Simulation summary

With r2SCAN, we obtain for ZnP2 (Pna21) a shear modulus of 48 GPa and an E-modulus of 118 GPa. As measured, ZnP2 (P41212) has a shear modulus of 39.3 GPa (single crystal, ultrasonic velocities).
Calculations on the (0 1 0) surface of KTiO<sub>2</sub>(OH)·H<sub>2</sub>O (#1) with r2SCAN yield a surface energy per unit area of 0.26 J/m2.